Simulation summary

We ran DFT (PBE) on Na2NbSbO6 (No. 148) (ordered R-3 structure with 100% unlike-atom pairs) and found that its volume per atom is 13.5 Å^3/atom.

Experimentally, unstrained NaYbSe2 (R-3m) has a volume of 24.67 Å³/atom (298 K, diffraction). We ran DFT (PBE) on NaYbSe2 (No. 166) (under uniaxial strain of -1% in the [1-100] direction) and found that its volume per atom is 25.1 Å^3/atom.

Experiment gives KAs4O6I (P6/mmm) a volume of 18.35 Å³/atom (diffraction). We ran DFT (PBEsol) on KAs4O6I (No. 191) and found that its volume per atom is 18.5 Å^3/atom.

We ran DFT-LDA on YGe2NbO8 (No. 82) and found that its volume per atom is 10.3 Å^3/atom.

Experimentally, Sr4Bi3 (I-43d) has a volume of 36.81 Å³/atom (diffraction). We ran DFT (PBE) on Sr4Bi3 (No. 220) and found that its volume per atom is 38.0 Å^3/atom.

When YHF (No. 216) (pressure: 12 GPa) is calculated with PW91+U, the volume per atom is 11.9 Å^3/atom.

When ZnInGaTe4 (No. 5) ((001) biaxial strain, ε = +1.5%) is calculated with PET-OMat-S (machine-learned potential), the volume per atom is 34.2 Å^3/atom.

As measured, NiFe (P4/mmm) has a volume of 11.49 Å³/atom (diffraction). When tetrataenite (NiFe) (P4/mmm starting geometry) is calculated with DFT-LDA, the volume per atom is 10.3 Å^3/atom.

We ran PET-OMAD-S (machine-learned potential) on Ba2ZrSnO6 (No. 225) and found that its volume per atom is 14.3 Å^3/atom.

We ran DFT (PBEsol) on InAsO4 (No. 152) ((0001) biaxial strain, ε = +2.4%) and found that its volume per atom is 15.5 Å^3/atom.

We ran DFT (PBEsol) on SnSi3O8 (C2/m) (at 6 GPa) and found that its volume per atom is 8.7 Å^3/atom.

When PbSiGe2 (No. 115) (under uniaxial strain of +2.4% in the [100] direction) is calculated with PET-OMat-S (machine-learned potential), the volume per atom is 27.4 Å^3/atom.

We ran GFN1-xTB (tight binding) on Ge3C (No. 115) (under uniaxial strain of +2% in the [100] direction) and found that its volume per atom is 18.4 Å^3/atom.

We ran DFT (PBEsol) on Lu2IrCoC2 (No. 47) and found that its volume per atom is 14.5 Å^3/atom.

Experimentally, Ta (P-421m) has a volume of 18.41 Å³/atom (diffraction). We ran AM05 on hcp Ta (P63/mmc) and found that its volume per atom is 18.0 Å^3/atom.

We ran rigid-ion Morse (force field) on Mg2Zn5O7 (No. 160) (pressure: 8 GPa) and found that its volume per atom is 11.2 Å^3/atom.

When SnSi5C6 (No. 146) ((0001) biaxial strain, ε = +0.8%) is calculated with GFN1-xTB (tight binding), the volume per atom is 11.7 Å^3/atom.

When TiGeSiN4 (No. 8) is calculated with optB88-vdW, the volume per atom is 10.1 Å^3/atom.

Experiment gives GeTe (Fm-3m) a volume of 26.81 Å³/atom (diffraction). When cubic GeTe is calculated with DFT (PBE), the volume per atom is 27.2 Å^3/atom.

When Pd6GeSi2 (No. 174) (pressure: 3 GPa) is calculated with DFT (PBE), the volume per atom is 14.6 Å^3/atom.

We ran DFT (PBEsol) on TaNbO5 (No. 107) and found that its volume per atom is 18.8 Å^3/atom.

When Ti (P63/mmc) is measured, the volume is 17.66 Å³/atom (diffraction). We ran PET-OMat-S (machine-learned potential) on fcc Ti and found that its volume per atom is 17.2 Å^3/atom.

When YSc2InN4 (No. 25) ((001) biaxial strain, ε = -1%) is calculated with PET-OMAD-S (machine-learned potential), the volume per atom is 12.1 Å^3/atom.

We ran DFT (PBE) on BaCu (No. 221) and found that its volume per atom is 31.3 Å^3/atom.

When ScGaN2 (No. 123) (under uniaxial strain of -0.8% in the [110] direction) is calculated with optB88-vdW, the volume per atom is 10.7 Å^3/atom.

Measurements on ZrIr3 (Pm-3m) find a volume of 15.33 Å³/atom (diffraction). When Cu3Au-type ZrIr3 is calculated with DFT (PBE), the volume per atom is 15.7 Å^3/atom.

We ran DFT (PBEsol) on CdZnW2O6 (No. 146) and found that its volume per atom is 11.7 Å^3/atom.

When Sr2NbTiO6 (No. 123) is calculated with DFT (PBEsol), the volume per atom is 12.4 Å^3/atom.

We ran rev-vdW-DF2 on Mo4SeTe7 (Pm) (-1.5% biaxial strain in the (001) plane) and found that its volume per atom is 24.2 Å^3/atom.

We ran SevenNet-l3i5+D3(BJ) (machine-learned potential) on SrCaZr2O6 (P4/mmm) and found that its volume per atom is 14.4 Å^3/atom.

When BaPbHf2O6 (No. 123) is calculated with r2SCAN meta-GGA, the volume per atom is 14.2 Å^3/atom.

We ran DFT (PBE) on Hf2TiN2O (No. 139) (pressure: 16 GPa) and found that its volume per atom is 10.4 Å^3/atom.